First-principles data

crystal, symmetry, case, theory, result, measured
TiSnS3Te, "P3m1, trigonal", -, PBE+D3(BJ), DOS within ~0.4 eV of EF 0.213 states/eV per atom, -
IrO2, Pa-3, "(110) surface, 8.6 Å film", LDA, vacuum work function 5.60 eV, -
In5GaPSbAs4, "Cm, monoclinic", -, SevenNet-l3i5 (machine-learned potential), mean atomic volume 29.2 Å³/atom, -
wurtzite CdSe(10-10) surface, "P6_3mc, hexagonal", thickness t = 14.9 Å, PBEsol, ionisation energy 5.69 eV, CdSe (P63mc): ionisation energy 6.6 eV (photoemission threshold)